DFT results

1. HfO2 (100) (Pca2_1), 5.2 Å thin film: PBEsol ionization potential 7.42 eV
2. MnP-type WP (001), 9.4 Å thin film: PBEsol calculated electronic band gap 0.00 eV; vs experimental value: bulk WP (Pnma): band gap = 0 eV (a metal, no gap)